- FeAl₂B₆ (R3̄m): MACE-MPA-0 (machine-learned potential) atomic volume 8 Å3/atom
- fluorite-type SnO2 (Fm-3m): SevenNet-l3i5 (machine-learned potential) atomic volume 11 Å3/atom [measured: SnO2 (P42/mnm): volume = 11.91 Å³/atom (diffraction)]
- YInAlN3 (Imm2), at 8 GPa: DFT-PBEsol atomic volume 11 Å3/atom
- In₃AsSb₂ (I4̄m2): WC atomic volume 32 Å3/atom